HSE06 gives neutral antisite strontium on the magnesium sublattice in SrCaMgPSb (Cc) (30-atom supercell) a computed largest gap near EF of 1.570 eV and a computed HOMO-LUMO energy gap ΔEHL of 1.570 eV.
RS-DDH predicts that the neutral potassium self-interstitial in K2ZrF6 (C2/c) (54-atom supercell) has a computed largest gap near EF of 6.857 eV, a net μ_spin per cell of 1 Bohr magnetons and a maximum atom-resolved spin moment of 0.731 Bohr magnetons.
DD-r2SCANH predicts that a neutral iron vacancy defect in CsFeCl4 (Pnma) (24-atom supercell) has a computed largest gap near EF of 4.199 eV, a computed HOMO-LUMO energy gap ΔEHL of 4.199 eV, a net μ_spin per cell of 16 Bohr magnetons and a maximum atom-resolved spin moment of 4.180 Bohr magnetons.
PBEsol predicts that silicon incorporated on the arsenic sublattice in K3Ag3As2 (R-3m) (1 out of 8) has a computed largest gap near EF of 0.798 eV and a computed HOMO-LUMO energy gap ΔEHL of 0.000 eV.
HSE06 gives Al substituting for In in In4GaP5 (I-4) (25% Al) a computed largest gap near EF of 2.102 eV and a computed HOMO-LUMO energy gap ΔEHL of 2.102 eV. In the lab, undoped Ga0.2In0.8P (alloy, F-43m) shows a band gap of 1.54 eV (single crystal, 300 K, direct, absorption).
HSE06 gives GaAl3As3Sb (Amm2) a computed largest gap near EF of 0.884 eV and a computed HOMO-LUMO energy gap ΔEHL of 0.884 eV.
r2SCAN gives arsenic incorporated on the bismuth sublattice (site 1 of 2) in BiO2 (Pnna) (1 out of 16) a computed largest gap near EF of 1.368 eV and a computed HOMO-LUMO energy gap ΔEHL of 1.368 eV. Experiment gives undoped BiO2 (C2/c) an optical gap of 2.0 eV (at an unstated temperature).
RS-DDH gives phosphorus incorporated on the tellurium sublattice in α-TeO2 (1 out of 8) a computed largest gap near EF of 2.333 eV, a net μ_spin per cell of 1 Bohr magnetons and a maximum atom-resolved spin moment of 0.059 Bohr magnetons. When undoped TeO2 (α, P41212) is measured, the optical gap is 3.75 eV.
PBEsol predicts that KSnSb (P63mc) has a computed largest gap near EF of 0.295 eV and a computed HOMO-LUMO energy gap ΔEHL of 0.295 eV. In experiments on it, the band gap is 0.54 eV (powder, diffuse reflectance).
r2SCAN+rVV10 predicts that antimony incorporated on the germanium sublattice in Li2SnGeS4 (Cm) (1 out of 4) has a computed largest gap near EF of 0.690 eV and a computed HOMO-LUMO energy gap ΔEHL of 0.409 eV.
r2SCAN predicts that Au substituting for Zr in ZrSiO4 (I41/amd) (1 in 6) has a computed largest gap near EF of 3.586 eV and a computed HOMO-LUMO energy gap ΔEHL of 0.000 eV. Measurements on undoped ZrSiO4 (I41/amd) find a band gap of 7.1 eV (estimate from synchrotron-excited luminescence spectra).
r2SCAN gives calcium incorporated on the copper sublattice in wurtzite-stannite Cu2ZnSiS4 (1 out of 8) a computed largest gap near EF of 1.459 eV and a computed HOMO-LUMO energy gap ΔEHL of 0.000 eV. Experimentally, undoped Cu2ZnSiS4 (wurtz-stannite, Pmn21) has a band gap of 2.99 eV (indirect, E perpendicular to c, extrapolated to 0 K).
HSE06 predicts that tantalum incorporated on the tungsten sublattice (site 2 of 3) in W3MoSe3Te5 (Cm) (1 out of 6) has a computed largest gap near EF of 0.759 eV and a computed HOMO-LUMO energy gap ΔEHL of 0.000 eV.
HSE06 predicts that Cu4Ga3AlO8 (P2/m) has a computed largest gap near EF of 2.671 eV and a computed HOMO-LUMO energy gap ΔEHL of 2.671 eV.
r2SCAN+D3(BJ) gives Li4OBr2 (I4/mmm) a computed largest gap near EF of 5.579 eV and a computed HOMO-LUMO energy gap ΔEHL of 5.579 eV.
HSE06 gives sulfur incorporated on the oxygen sublattice (next to 6 Sr) in BaSr3O4 (Pm-3m) (1 out of 16) a computed largest gap near EF of 3.881 eV and a computed HOMO-LUMO energy gap ΔEHL of 3.881 eV.
r2SCAN+rVV10 predicts that zinc incorporated on the cobalt sublattice in AuCoO2 (P63/mmc) (1 out of 8) (remark: doubtful: the moment doesn't fit the electron count, so bands are partly filled on this k-mesh) has a computed largest gap near EF of 0.320 eV and a computed HOMO-LUMO energy gap ΔEHL of 0.000 eV.
HSE06 gives gallium incorporated on the copper sublattice in delafossite CuAlO2 (R-3m) (1 out of 7) a computed largest gap near EF of 1.732 eV and a computed HOMO-LUMO energy gap ΔEHL of 1.732 eV.
CAM-B3LYP predicts that indium incorporated on the palladium sublattice in K2PdF3Cl (Amm2) (1 out of 4) has a computed largest gap near EF of 6.038 eV, a computed HOMO-LUMO energy gap ΔEHL of 6.038 eV, a net μ_spin per cell of 1 Bohr magnetons and a maximum atom-resolved spin moment of 0.825 Bohr magnetons.
HSE06+D3(BJ) predicts that ZrSe3 (P21/m) has a computed largest gap near EF of 0.661 eV and a computed HOMO-LUMO energy gap ΔEHL of 0.661 eV. When it is measured, the optical gap is 1.25 eV (ZrSe3 type).
r2SCAN0 predicts that the neutral barium self-interstitial in Ba4SrAu2O8 (I4/mmm) (30-atom supercell) (remark: doubtful) has a computed largest gap near EF of 2.005 eV.
PBEsol gives boron incorporated on the germanium sublattice in Bi2Ge3O9 (P63/m) (1 out of 6) a computed largest gap near EF of 2.811 eV and a computed HOMO-LUMO energy gap ΔEHL of 0.018 eV.
r2SCAN predicts that chlorine incorporated on the iodine sublattice in SrAcO2I (I4mm) (x_Cl = 11.1%) has a computed largest gap near EF of 3.622 eV and a computed HOMO-LUMO energy gap ΔEHL of 3.622 eV.